Simulation summary

We ran rSCAN on trigonal SnSi₁₁ (P3m1, #156) ((0001) biaxial strain, ε = -1.5%) and found that its electronic DOS in a window of about ±0.4 eV centered on the Fermi energy is 0.066 states/eV per atom. We ran GW (G₀W₀@PBE) on trigonal ordered Ga₀.₅Al₀.₅Sb (P3m1, #156) and found that its computed E_gap is 0.71 eV. When LaVO3 (Pnma) (spins ferromagnetic) is calculated with GGA-PBEsol, the net magnetic moment μ is 0.40 μ_B/atom. When hexagonal SiP₂O₇ (P6₃/m, #176) is calculated with HSE06@PBE, the computed E_gap is 7.88 eV. Measurements on CoFe (Pm-3m) at ambient pressure find an ordered moment of 2.8 μB (for Fe, ordered alloy, approximate, neutron diffraction and magnetization). When B2 CoFe (Pm-3m) (at 6 GPa) is calculated with LDA (VWN), the electronic DOS in a window of about ±0.2 eV centered on the Fermi energy is 0.824 states/eV per atom, the degree of spin polarisation around EF is -68.17 % and the largest atomic spin magnetic moment is 2.623 μ_B. We ran rVV10 on NbSn2S6 (P-3m1) (at 4 GPa) and found that its lowest optical-branch frequency at the BZ center (negative for an imaginary mode) is 37.03 cm⁻¹. Experimentally, unstrained AlYO3 (P63/mmc) has a volume of 12.34 Å³/atom (diffraction). We ran GGA-PBEsol on rhombohedral AlYO₃ (R32, #155) ((0001) biaxial strain, ε = -1%) and found that its volume is 11.2 Å3/atom. When orthorhombic SnO (Pmn2₁, #31) (+3.6% shear, axes [001] and [100]) is calculated with rev-vdW-DF2, the strain energy Es is 1.785 meV per atom and the σ_shear is 0.776 GPa. When half-Heusler NiHfSi is calculated with GGA-PBEsol (remark: doubtful), the static εr is 24.2. In the lab, Ba5P4 (Pnma) shows a volume of 32.10 Å³/atom (diffraction). We ran GGA-PBEsol on orthorhombic Ba₅P₄ (Pnma, #62) and found that its volume is 31.7 Å3/atom. We ran GGA-PBEsol on tetragonal BaO₂ (I4/mmm, #139) and found that its computed smallest direct gap is 2.096 eV. When rhombohedral HgPbS₂ (R-3m, #166) is calculated with rSCAN, the volume is 23.7 Å3/atom. Experimentally, unstrained SnCaO3 (orthorhombic perovskite) has a band gap of 4.4 eV. When cubic SnCaO₃ (Pm-3m, #221) (keeping the PbSnO₃ lattice) is calculated with GW (G₀W₀@PBEsol), the computed E_gap is 2.19 eV. When tetragonal SnTi₂Sr₃O₉ (P4/mmm, #123) is calculated with HSE, the computed E_gap is 3.28 eV. We ran GGA-PBEsol on NbPt2 (Immm) (on the lattice of VPt2) and found that its electronic DOS in a window of about ±0.2 eV centered on the Fermi energy is 0.464 states/eV per atom and its average electron speed at the Fermi level is 6.873 10⁵ m/s. When monoclinic ordered CoGe₀.₅Si₀.₅ (P2₁, #4) ((100) biaxial strain, ε = -1.6%) is calculated with GGA-PBE, the strain energy Es is 6.279 meV per atom and the mean in-plane stress σ∥ (positive = tensile) is -5.336 GPa. When Sc2NbVAl4Sb4 (C222) (+1.6% biaxial strain in the (010) plane, other dimensions held) is calculated with GGA-PBEsol, the avg. NN distance rNN is 2.787 angstrom, the minimum first-shell distance around Al is 2.778 angstrom and the longest Al–X distance (X = first-shell neighbor) is 3.633 angstrom. We ran WC on L21 AlFe₂V ((110) biaxial strain, ε = +2%) and found that its volume is 11.6 Å3/atom. We ran PBE+D3(BJ) on monoclinic ordered SnS₁.₅Se₀.₅ (Cm, #8) (ordered Cm structure with 38% unlike-atom pairs) and found that its lattice parameter a is 24.31 angstrom, its unit-cell parameter b is 3.707 angstrom, its c-axis length is 6.409 angstrom, its mass density is 4.911 g/cc, its avg. NN distance rNN is 2.604 angstrom and its cell angle beta (conventional cell) is 105.0 degrees. We ran revPBE+D3(BJ) on tetragonal ordered Ga₀.₄Al₀.₆As (I-4m2, #119) and found that its volume is 22.4 Å3/atom. When rhombohedral BiIn₃Au₂ (R3m, #160) is calculated with PET-OMAD-S (machine-learned potential), the lowest optical-branch frequency at the BZ center (negative for an imaginary mode) is 29.72 cm⁻¹. When cubic ordered Ba₀.₅Sr₀.₅Zr₀.₅Ti₀.₅O₃ (F-43m, #216) (P = 5 GPa) is calculated with GGA-PBEsol, the volume is 12.9 Å3/atom. We ran GGA-PBEsol on tetragonal Al₄CuRu (P4/mmm, #123) (+2.25% shear, axes [100] and [001]) and found that its computed E_gap is 0.00 eV. As measured, unstrained CdSe (hexagonal, P63mc) has a band gap of 1.74 eV. When wurtzite CdSe (ε_[0001] = +3%, uniaxial) is calculated with HSE06@PBE, the computed E_gap is 1.32 eV.